Computed values

## GaZnNi<sub>8</sub>La<sub>2</sub> [#187]
DFT-PBEsol results
density of states within about 0.4 eV of the Fermi level: 0.722 states/eV per atom

## Ga<sub>2</sub>PAs [#6], Pm ordered phase, 44% dissimilar pairs
GW (G0W0 from PBE) results
calculated band gap: 1.70 eV
measured: Ga2PAs (alloy, F-43m): band gap 2.0 eV (300 K)

## RbCsO [#216], -0.5% equibiaxial strain in (001)
DFT-PBEsol results
lowest optical phonon at the zone centre (negative if imaginary): 98.92 cm⁻¹
mean electronic relative permittivity: 4.073

## h-gallium(II) telluride
PBE+D3(BJ) results
formation energy: -0.31 eV per atom
measured: GaTe (C2/m): formation enthalpy -78 kJ/mol (298 K, calorimetry)